At the r2SCAN level, a neutral Sb vacancy in Au7AgGa2Sb2 (space group I4/mmm) (24-atom cell) shows an avg. 1NN radial relaxation around the defect (+ outward, − inward) of -0.015 Å and a maximum host-atom displacement of 0.069 Å.
At the PET-OMat-S (machine-learned potential) level, a Pd-on-Pt substitution in PtZn3 (space group Pmmn) (1 in 8) shows a substitutional energy of 0.18 eV.
According to PET-MAD-S 1.6 (machine-learned potential), eta-Ti3N2 (space group R-3m) has a bulk modulus of 196 GPa.
According to HSE06, a neutral Ba-site vacancy in Ba3AlN3 (space group P6_3/m) (42-atom cell) has a theoretical HOMO-LUMO energy gap ΔE_HL of 0.117 eV and a largest local spin magnetic moment μ_spin of 0.640 μB.
At the PBEsol level, a (010)-oriented surface of ordered Sb2Se1.5Te1.5 (space group Immm) (9.1 Å film) shows a vacuum work function of 4.28 eV.
According to HSE06, a (100)-oriented surface of InAl2P2As (space group I-4m2) (8.0 Å film) has a theoretical lowest direct band-gap energy E_dir of 2.431 eV.
At the r2SCAN level, a neutral interstitial H atom in MgCd6ZnSe8 (space group I-4m2) (32-atom cell, from the pure elements) (remark: doubtful) shows an E_form of 1.83 eV.
According to r2SCAN, a (010)-oriented surface of Sc3As2S (space group Immm) (8.0 Å film) has an average nearest-neighbor distance of 2.627 Å, a height difference between the highest and lowest nuclei in the film of 5.660 Å and a shortest interatomic distance of 2.546 Å.
According to r2SCAN, Rb3NbSe2Te2 (space group Fmm2) has a Voigt–Reuss–Hill shear modulus of 4.81 GPa, a Hill Young's modulus E_H of 12.88 GPa, a Poisson's ratio ν_H in the Hill approximation of 0.340, an aggregate compressional wave velocity V_P of 2.251 km/s, a transverse acoustic velocity v_T in polycrystalline form of 1.110 km/s and a Debye temperature from elastic constants of 108.0 K.
At the r2SCAN level, Ti3In (space group Pm-3n) shows a lattice constant a of 5.234 Å.
According to r2SCAN, a (10-10)-oriented surface of La3BiSe2 (space group P-3m1) (7.6 Å film) has an average nearest-neighbor distance of 2.961 Å, a height difference between the highest and lowest nuclei in the film of 6.116 Å and a shortest interatomic distance of 2.889 Å.
According to EV93, MgZn2Hg2Se2Te3 (space group P1) has a hole eff. mass (directional harmonic avg.) of 0.244 m_0.
At the HSE06 level, the (010) surface of ScNbO4 (space group C2/c) (5.2 Å film) (remark: doubtful: the cells may differ in a second way, such as a distortion that only some of them made, so their differences needn't come from the stated change) shows a theoretical lowest direct band-gap energy E_dir of 5.228 eV. When bulk ScNbO4 (monoclinic wolframite-type, P2/c) is measured, the band gap is 4.8 eV (powder, UV-vis diffuse reflectance).
At the r2SCAN level, Sc3Au3Zn2Sn (space group Amm2) shows an electronic DOS in a window of about ±0.4 eV centered on the Fermi energy of 0.428 states/eV per atom.
At the BEEF-vdW level, a neutral Mo vacancy (15-fold site) in Mo10Si5P (space group C2) (32-atom cell, from the pure elements) (remark: doubtful: it includes the strain energy of another functional's geometry) shows an E_form of 1.59 eV.
According to HSE06, Ca3PbMo2O10 (space group Pmm2) has an absorption edge at α = 10 μm⁻¹ of 4.124 eV, a reflectivity R(λ = 589 nm) of 11.48 %, a 589 nm refractive index of 2.025, an optical extinction coefficient at a wavelength of 589 nm of 0.000, a 193 nm refractive index of 2.714 and an optical extinction coefficient at a wavelength of 193 nm of 1.121.